Calculated properties

compound & space group & case & method & remark & result & experiment \\
\hline
rock-salt ScN & - & Hf(Sc), 6.25% Hf & DFT (PBEsol) & - & DOS within ~0.4 eV of E_F 0.071 states/eV per atom & - \\
Cs2GeI4 (100) surface & I4/mmm, tetragonal & 5.8 Å film & hybrid DFT (HSE06) & - & calculated E_g 2.2 eV & - \\
TaMnPt2 & P4/mmm, tetragonal & Hf(Ta), 1 in 8 & MACE-MPA-0 (machine-learned potential) & - & substitutional energy -1.0 eV & - \\
Bi2Sb2Te3 & R-3m & Pb substituting for Bi, 1 in 8 & DFT (r2SCAN) & - & substitutional energy 0.4 eV & - \\
MnGaGe & P4/nmm & In substituting for Ge, 1 in 8 & hybrid DFT (HSE06) & - & substitutional energy 0.3 eV & - \\
2H-MoS2 & - & Se(S), 1 in 16 & r²SCAN+D3(BJ) & - & calculated max. energy gap near E_F 0.982 eV; calculated ε(lowest unoccupied) − ε(highest occupied) 0.982 eV & - \\
W2Mo7Pt3 & Pm, monoclinic & neutral Pt(W), 24-atom cell, from the pure elements & DFT (PBEsol) & - & defect formation enthalpy ΔH_f -0.8 eV & - \\
Na4LiI5 & Immm, orthorhombic & - & hybrid DFT (HSE06) & - & calculated E_g^dir 4.695 eV & - \\
Pt5Ni & - & (010) film, about 12 Å thick, with Pd for the outermost Pt & DFT (PBEsol) & - & average nearest-neighbor distance ⟨d_NN⟩ 2.659 Å; vertical distance between the top and bottom atoms 9.428 Å; first-neighbor distance from a substitutional site to the film's host atoms 2.644 Å & - \\
Ti3Ir2NiAl3 & P-62m & Sn substituting for Al, 1 in 9 & hybrid DFT (HSE06) & - & DOS within ~0.4 eV of E_F 0.183 states/eV per atom & - \\
La2RuSi (11-20) surface & R3m, rhombohedral & 4.2 Å film & hybrid DFT (HSE06) & - & calculated E_g 0.0 eV & - \\
Sr2Ag2Ge (010) surface & C2/c, monoclinic & 11.9 Å film & DFT (r2SCAN) & - & γ_surf 0.7 J m⁻² & - \\
NiCu8 & I4/mmm & (001) surface, 5.3 Å film & AM05 & doubtful & DOS within ~0.2 eV of E_F 0.418 states/eV per atom & - \\
Ca2PtAu & P21/m & - & HISS & - & calculated E_g 0.0 eV & - \\
Mg2SeTe & P4/mmm, tetragonal & Sb(Se), 6.25% Sb & r²SCAN+D4 & - & net spin magnetisation per cell 1 μB; max. atomic spin moment m_s 0.376 μB & - \\
Ga2GeO5 (001) surface & Cmcm, orthorhombic & 14.4 Å film & hybrid DFT (HSE06) & - & calculated E_g 4.2 eV & - \\
Hf2Ir2CoNiAl2 & P-4m2, tetragonal & Ga(Al), 12.5% Ga & DFT (PBEsol) & - & DOS within ~0.4 eV of E_F 0.535 states/eV per atom; spin polarisation in the vicinity of the Fermi level 8.94 %; net spin magnetisation per cell 4.151 μB; max. atomic spin moment m_s 1.016 μB & - \\
CaNb2O6 & C2/m, monoclinic & - & hybrid DFT (HSE06) & - & ΔH_f -3.0 eV per atom & CaNb2O6 (Pbcn): formation enthalpy -2664 kJ/mol (powder, 298.15 K) \\
Sc3Pt4In & R-3m, rhombohedral & - & HSE12 & - & DOS within ~0.4 eV of E_F 0.376 states/eV per atom & - \\
Ge2Si2C & Imm2 & - & DFT (PBEsol) & - & lowest Γ-point phonon frequency excluding acoustic modes (imaginary reported as negative) 70.90 1/cm & - \\
La2CoSi (11-20) surface & R3m, rhombohedral & 10.1 Å film & DFT (PBEsol) & - & WF 3.1 eV & - \\
A15 V3Co & - & Fe(V), 1 in 24 & hybrid DFT (HSE06) & - & substitutional energy 1.9 eV & - \\
Ca2Pd3 & P4/mbm, tetragonal & - & DFT (PBEsol) & - & calculated E_g 0.0 eV & - \\
TaV4Ni & Cmmm, orthorhombic & - & DFT-LDA & - & DOS within ~0.4 eV of E_F 1.197 states/eV per atom & - \\
Nb6SnGeC2 & Amm2 & - & DFT (PBEsol) & - & ΔH_f -0.5 eV per atom & - \\
TaMoN & P4/nmm, tetragonal & Fe(Mo), 1 in 8 & MACE-MPA-0 (machine-learned potential) & - & substitutional energy 0.9 eV & - \\
Pd5Ag2Bi & C2/m & - & SCAN & - & DOS within ~0.4 eV of E_F 0.426 states/eV per atom & - \\
CaMgAgGaSe4 & I-4 & - & MS2 & doubtful: it includes the strain energy of another functional's geometry & alloy formation enthalpy from the I-42m parent compounds Mg2AgGaSe4 and Ca2AgGaSe4 -1.593 meV/atom & - \\
ScGe2 & Cmcm, orthorhombic & - & BEEF-vdW & - & DOS within ~0.2 eV of E_F 0.385 states/eV per atom & - \\
Mg4RhPd2Au (11-20) surface & R-3m, rhombohedral & 4.5 Å film & hybrid DFT (HSE06) & doubtful & DOS within ~0.2 eV of E_F 0.134 states/eV per atom & - \\
RhAsTe & - & slab cut parallel to the (001) plane, about 12 Å thick & HLE17 & - & ionization potential 5.8 eV & - \\
scheelite-type CaMoO4 & - & Sr(Ca), 25% Sr & hybrid DFT (HSE06) & - & a-axis length 5.289 Å; unit-cell edge length c 11.61 Å; ⟨d_NN⟩ (dopant site, 8-fold coordination) 2.556 Å; change in average atomic volume 3.149 % & - \\